At the PBEsol level, the (010) surface of CrPd3Co2O6 [C2/m] (4.3 Å film) shows a magnetic moment per atom of 0.5 μ_B/atom. Experiment gives Mg0.25Zn0.75O (alloy, P63mc) a band gap of 3.83 eV (film, optical absorption). According to PBE, a neutral vacancy on the O sublattice (VO) (site 4 of 4) in trigonal ordered Mg0.25Zn0.75O [P3m1, No. 156] (calculated in a cell of 32 atoms) has a computed maximum gap around the Fermi energy of 1.707 eV and a computed E_LUMO − E_HOMO of 1.707 eV.